With WC, we obtain for the GeSiO₄(100) surface in Cmmm (12.3 Å thick) an E_vac − E_VBM of 8.03 eV. Calculations on the (010) face of BiSeI (bismuth selenoiodide) in Pnma (6.3 Å thick) with LDA yield an E_surf of 0.50 J/m2. Calculations on Nb₃TaO₁₀ in Pm with LDA (remark: doubtful: it includes the strain energy of another functional's geometry) yield an excess enthalpy over a mechanical mixture of Pbam Ta₂O₅ and Pbam Nb₂O₅ of 0.711 meV per atom. When MgO (Fm-3m) is measured, the formation enthalpy is -143.9 kcal/mol (rock salt). With LDA, we obtain for MgO (magnesium oxide) in Fm3̄m a formation energy of -3.14 eV atom⁻¹. Calculations on LiGaAsI in R3m with r²SCAN (remark: doubtful) yield a hole effective mass (harmonic mean over directions) of 0.194 m_e. With GGA-PBE, we obtain for a nanosheet of Bi₂Sb₂SeTe₄S (remark: doubtful) an E_vac − E_CBM of 4.79 eV. With GGA-PBE, we obtain for the Ga₂In₃P₃As₂(010) surface in Cm (4.1 Å thick) an E_vac − E_CBM of 3.57 eV. With MACE-MPA-0 (machine-learned potential), we obtain for an I_S center (next to 3 Mo) in MoTiS₄ in P6̄m2 (sublattice concentration 1/16) (remark: doubtful: it includes the strain energy of another functional's geometry) a substitutional energy of 1.44 eV. With GGA-PBE, we obtain for the (100) surface of monoclinic CoGe in C2/m (11.4 Å film) a work function φ of 4.46 eV. Calculations on a Vac_Cd× center (next to 3 As, 3 Cd and 1 P) in Cd₂MgPAs in P3m1 (30 atoms per supercell) with PBE0 (remark: doubtful) yield a total spin magnetic moment of the cell of 0.500 Bohr magnetons and a max. atomic spin moment ms of 0.075 Bohr magnetons. Calculations on a neutral S vacancy (next to 3 Mo) in WMoS4 in P-6m2 (under -3% of biaxial strain in the (0001) plane, 24-atom cell, from the pure elements) with PBE+D3(BJ) yield a defect formation enthalpy ΔHf of 2.92 eV. With PBE+D3(BJ), we obtain for a nanosheet of Sb₂S₃ (antimony trisulfide) in C2/m (1 ML) a mean NN distance of 2.503 Å, a thickness between the outermost atoms of 6.649 Å, an a of 3.787 Å and a lattice parameter b of 13.92 Å. With GGA-PBEsol, we obtain for the MoWSi₄(100) surface in C2/m (15.6 Å thick) a work function φ of 4.52 eV. Calculations on the (100) surface of RbNaLi2O2 in Pmn21 (3.4 Å film) with GGA-PBEsol yield a mean NN distance of 2.014 Å, a film thickness measured between the outermost atomic centers of 2.384 Å and a minimum distance between any two atoms of 1.790 Å. Calculations on the (110) surface of zinc-blende AlP in F-43m (5.8 Å film) with PBE+D3 yield an E_vac − E_VBM of 5.58 eV. Calculations on a Vac_Hf× center (4-fold site) in Hf₈C₅ in R3̄m (26 atoms per supercell) with r²SCAN yield an electronic density of states near the Fermi level (within about 0.4 eV) of 0.461 states/eV per atom. Calculations on the InCuAuCo(110) surface in F4̄3m (6.4 Å thick) with PW91 (remark: doubtful) yield a magnetization M of 0.32 μB per atom. Calculations on a nanosheet of rhombohedral molybdenum disulfide (3-layer stack) with PBE+D3(BJ) yield a calculated E_gap of 0.98 eV. Calculations on a Vac_Zn× center in Zn₄MgO₅ in I4̄ (30 atoms per supercell) with GGA-PBE yield a total spin magnetic moment of the cell of 2 Bohr magnetons and a max. atomic spin moment ms of 0.297 Bohr magnetons. With r²SCAN, we obtain for the MgCaGe(110) surface in F4̄3m (19.2 Å thick) an E_vac − E_VBM of 3.72 eV. With PET-OMAD-S (machine-learned potential), we obtain for Zr2Ti2NbN5 in Immm a formation energy of -1.77 eV atom⁻¹. Calculations on Pd₂SiGe in Pmc2₁ with LDA yield an electronic density of states near the Fermi level (within about 0.2 eV) of 0.245 states/eV per atom. Calculations on the (111) surface of L12 Ni3Fe in Pm-3m (8.1 Å film) with PW91 (remark: doubtful: it includes the strain energy of another functional's geometry) yield an E_surf of 1.96 J/m2. Calculations on the MoTiN₂O₂(001) surface in C2/m (12.6 Å thick) with optB88-vdW (remark: doubtful: it includes the strain energy of another functional's geometry) yield an E_surf of 0.83 J/m2. With GGA-PBE, we obtain for As substituting for S (site 1 of 2) in Ge6S2SeTe3 in P1 (1 in 4) (remark: doubtful: it includes the strain energy of another functional's geometry) a substitutional energy of 0.70 eV. With rev-vdW-DF2, we obtain for Al substituting for Si in orthorhombic SiSe2 in Ibam (under +1% of biaxial strain in the (100) plane, 25% Al) an a of 5.682 Å, a lattice parameter b of 9.511 Å, a c lattice constant of 5.953 Å, an average bond length at the dopant site (4 nearest neighbors) of 2.406 Å and a relative change in volume per atom of -4.359 %. With LDA, we obtain for a Vac_N× center (next to 2 Ge and 1 Si) in Ge₃Si₃N₈ in R3 (28 atoms per supercell) a calculated widest band gap in the vicinity of the Fermi level of 1.109 eV and a calculated electronic gap between occupied and empty levels of 0.000 eV. In experiments on GaN (P63mc), the formation enthalpy is -130 kJ/mol (a quantity whose measured values have been debated). Calculations on wurtzite gallium nitride in P6₃mc with GGA-PBE (remark: doubtful: it includes the strain energy of another functional's geometry) yield a formation energy of -0.37 eV atom⁻¹. With GGA-PBE, we obtain for Ga₂InN₃ in Imm2 an a of 3.319 Å, a lattice parameter b of 10.00 Å, a c lattice constant of 4.727 Å, a ρ of 6.271 g/cm³, a mean NN distance of 1.999 Å and a minimum distance between any two atoms of 1.964 Å. With HSEsol, we obtain for an Al_Si center (6-fold site) in Si₃N₄ (silicon nitride) in I4₁/amd (sublattice concentration 1/12) (remark: doubtful) a total spin magnetic moment of the cell of 0.996 Bohr magnetons. In experiments on bulk TiO2 (rutile, P42/mnm), the smallest direct gap is 3.2 eV. With HSE06, we obtain for the rutile titanium dioxide(100) surface (11.5 Å thick) a calculated Eg (direct) of 3.600 eV. With GGA-PBEsol, we obtain for the CaF2-type cobalt disilicide(311) surface (6.4 Å thick) an electronic density of states near the Fermi level (within about 0.2 eV) of 0.532 states/eV per atom.